PBEsol predicts that W2MoO9 (Cmmm) (+0.75% shear strain between [001] and [010]) (remark: doubtful: the gap is so narrow that the bands may be inverted) has a harmonic mean of the directional hole effective masses of 1.835 m_e. r²SCAN predicts that an isolated sheet of SnAsSe3 (in-plane uniaxial ε = +4.8%, ⊥ shortest lattice translation, other dimensions kept constant) has a VBM depth below vacuum of 5.49 eV. PBEsol predicts that FeRu (#129) (+1.5% (001) biaxial strain) has a mean atomic volume of 12.3 Å³ per atom. SCAN gives In2GaN3 (#156) a calculated smallest valence-to-conduction band gap at the same k-point of 0.227 eV. PET-OMat-S (machine-learned potential) gives SnZn3Se4 (#123) a mean atomic volume of 21.6 Å³ per atom. Stillinger-Weber (force field) gives CdZn5STe5 (#156) a frequency of the lowest Γ-point optical mode (negative values denote imaginary frequencies) of 29.44 1/cm. r²SCAN gives SnHfO2S (#123) (under 2 GPa) a cell parameter a of 4.054 angstrom, a lattice parameter c of 5.119 angstrom, a ρ of 7.130 g/cm3, an avg. NN distance r_NN of 2.301 angstrom, a shortest S nearest-neighbour distance of 2.560 angstrom and a longest S bond length in the first coordination shell of 2.867 angstrom. PBEsol predicts that MgSnN2 (#156) (using the MgGeN2 cell parameters) has a polycrystalline shear modulus in the Voigt-Reuss-Hill approximation of 43.10 GPa, a Hill-averaged Young's modulus of 121.9 GPa, an elastic tensor component C11 of 331.6 GPa, an elastic tensor component C12 of 213.9 GPa and an elastic tensor component C13 of 177.9 GPa. PBEsol predicts that Th5Sn3 (P63/mcm) (remark: doubtful) has a density of electronic states g(E) within roughly 0.4 eV on either side of the Fermi level of 0.927 states/eV per atom. PBE+U gives Cs4Co3ZnF12 (#5) a net spin moment of 0.45 μB/atom. PBEsol predicts that ordered RuGe0.25Si0.75 (#146) (+2% (0001) biaxial strain) has a mean atomic volume of 13.6 Å³ per atom. In the lab, TaSi2 (P6222) shows a Young's modulus of 337 GPa (293 K). In the lab, TaSi2 (P6422) shows a shear modulus of 151 GPa (295 K, resonant ultrasound spectroscopy). r²SCAN+rVV10 predicts that TaSi2 (#139) has a density of electronic states g(E) within roughly 0.2 eV on either side of the Fermi level of 0.261 states/eV per atom, an average Fermi velocity of 8.016 10⁵ m/s, a polycrystalline shear modulus in the Voigt-Reuss-Hill approximation of 155.9 GPa, a Hill-averaged Young's modulus of 368.8 GPa, an elastic tensor component C11 of 294.5 GPa and an elastic tensor component C12 of 144.3 GPa. HSE06 predicts that an isolated sheet of ordered As2Se1.5S1.5 has a calculated smallest valence-to-conduction band gap at the same k-point of 3.080 eV. HSEsol predicts that Pb2SnTiO6 (#99) (-2% (001) biaxial strain) has a calculated bandgap energy of 3.29 eV. r²SCAN predicts that Ca2Cr2O5 (#55) ((001) in-plane biaxial strain of +2%, no out-of-plane cell relaxation) (remark: not the ground state) has a maximum atom-resolved spin moment of 2.313 μ_B and an average in-plane stress (tensile positive) of 5.177 GPa. PBE gives In4GaPAs4 (#107) (+2.25% (001) biaxial strain) a cell parameter a of 4.081 angstrom, a lattice parameter c of 27.97 angstrom, a ρ of 6.127 g/cm3, an avg. NN distance r_NN of 2.727 angstrom, a shortest As nearest-neighbour distance of 2.663 angstrom and a longest As bond length in the first coordination shell of 2.981 angstrom.